DFT results

crystal & symmetry & system & functional & remark & result & measured \\
\hline
V$_{2}$WO$_{6}$ & No. 136 & -1.5% uniaxial strain along [100] & DFT-r2SCAN & - & mean atomic volume 10.5 Å³ per atom & unstrained V2WO6 (P42/mnm): volume = 10.55 Å³/atom (diffraction) \\
ordered GaTe$_{0.5}$S$_{0.5}$ & No. 160 & -3% uniaxial strain along [1-100] & rMGGAC & - & calculated bandgap 1.49 eV & - \\
Al$_{4}$BaO$_{7}$ & No. 15 & +3.6% uniaxial strain along [001], other dimensions held & DFT-PBEsol & - & electron effective mass m* 0.41 m_0 & - \\
C$_{6}$H$_{6}$N$_{2}$OTe$_{2}$ & No. 4 & - & DFT (LDA) & - & m$_{h}$* (harmonic average over directions) 1.748 m_0 & - \\
CoPd3Ni4 & P4/mmm & - & EAM (force field) & - & mean atomic volume 12.6 Å³ per atom & - \\
rhombohedral FeBiO$_{3}$ & - & -1% biaxial strain in the (11-20) plane & HISS & - & calculated lowest direct bandgap 4.192 eV; largest local spin magnetic moment μ$_{spin}$ 4.141 μB & unstrained FeBiO3 (R3c): ordered moment = 3.75 μB (for Fe) \\
C$_{24}$H$_{18}$N$_{6}$ & No. 2 & at 0.5 GPa & SCC-DFTB+LJ (tight binding) & - & calculated bandgap 0.33 eV & - \\
TlRhTaLi & No. 216 & - & DFT-PBEsol & - & E$_{f}$ -0.15 eV/atom & - \\
ReTiSTe$_{3}$ & No. 156 & - & optB86b-vdW & - & calculated bandgap 0.00 eV & - \\
Bi$_{3}$RuMn & No. 65 & - & DFT-r2SCAN & - & density of states within about 0.2 eV of the Fermi energy 0.475 states/eV per atom; spin polarization near the Fermi level 21.64 %; largest local spin magnetic moment μ$_{spin}$ 4.233 μB & - \\
CoIrLaSi$_{2}$ & No. 119 & - & MACE-MPA-0 (machine-learned potential) & - & mean atomic volume 17.0 Å³ per atom & - \\
Cu2ZnZrSe3Te & Cm & - & DFT-r2SCAN & doubtful: it includes the strain energy of another functional's geometry & E$_{f}$ -0.68 eV/atom & - \\